Computed values

MgHg₄Se₅ in I4̄m2, tetragonal was studied in HSE06 with spin-orbit coupling, where its calculated band gap equals 0.30 eV.
As measured, AgBiS2 (phase not stated) has an optical gap of 0.9 eV (reflectivity). AgBiS₂ (silver bismuth disulfide) in Pnma, orthorhombic was studied in DFT-HSE06, where its calculated band gap equals 1.70 eV.
Cs₂MgSnTe₄ in I4̄2m, tetragonal was studied in DFT-HSE06, where its calculated band gap equals 1.84 eV.
Within r2SCAN+rVV10, CsCd(NO₃)Cl₂ in P6₃/mmc, hexagonal is found to have a calculated band gap of 4.08 eV.
Bi2SiS4 in R-3m was studied in HSE06+D3, where its calculated band gap equals 0.75 eV.
Within an optimally tuned hybrid with spin-orbit coupling, Zr3SnO8 in P2 is found to have a calculated band gap of 5.83 eV.
Within DFT-r2SCAN, Co5Al6 in Immm is found to have a calculated band gap of 0.00 eV.
Ca₈BiTa₁₁O₃₈ in P2, monoclinic was studied in r2SCANh, where its calculated band gap equals 3.59 eV.
Tl₂Pt₂O₇ pyrochlore was studied in DFT-HSE06, where its calculated band gap equals 1.93 eV.
Experiment gives Zn3As2 (α) a band gap of 0.93 eV (298 K). Zn₃As₂ (trizinc diarsenide) in P4₂/nmc, tetragonal was studied in DFT-HSE06, where its calculated band gap equals 0.62 eV.
Ag₂In₂Se₃S in C2, monoclinic was studied in DFT-HSE06, where its calculated band gap equals 1.07 eV.
In experiments on NbON (P21/c), the band gap is 2.1 eV (film). β-niobium(V) oxynitride was studied in evGW0, where its calculated band gap equals 2.54 eV.
Within DFT-r2SCAN, Tl2Se3 in C2/c is found to have a calculated band gap of 0.83 eV.
Ni₂AuAl in P4/mmm, tetragonal was studied in DFT-r2SCAN, where its calculated band gap equals 0.00 eV.
Within DFT-HSE06, InSbSe in C2/m, monoclinic is found to have a calculated band gap of 0.00 eV.
InSiS3 in P-31m was studied in HSE06 with spin-orbit coupling, where its calculated band gap equals 2.10 eV.
Ag₁₆ScIn₇Al₈Se₃₂ in I4̄, tetragonal was studied in HSEsol, where its calculated band gap equals 1.65 eV.
Within r2SCANh, Pb₂ZrTiO₆ (lead zirconate titanate 50/50) in I4mm, tetragonal is found to have a calculated band gap of 3.36 eV.
Ca2PbSi3O9 in P-1 was studied in DFT-HSE06, where its calculated band gap equals 5.78 eV.
When ZnGa2GeN4 (alloy, P63mc) is measured, the band gap is 3.02 eV. ZnGa₂GeN₄ in I4̄2m, tetragonal was studied in DFT-HSE06, where its calculated band gap equals 2.99 eV.
Within DFT-HSE06, Cd2Sn2SbAs3 in C2 is found to have a calculated band gap of 0.18 eV.
Experiment gives ZnIn2Te4 (I-4) a band gap of 1.4 eV (roughly, a direct gap, at an unstated temperature, by optical absorption). ZnIn₂Te₄ (zinc indium telluride) in I4̄, tetragonal was studied in DFT-HSE06, where its calculated band gap equals 1.72 eV.
Within revTPSS, Ta2WRe in Fm-3m is found to have a calculated band gap of 0.00 eV.
TaGa in Pnma was studied in DFT-r2SCAN, where its calculated band gap equals 0.00 eV.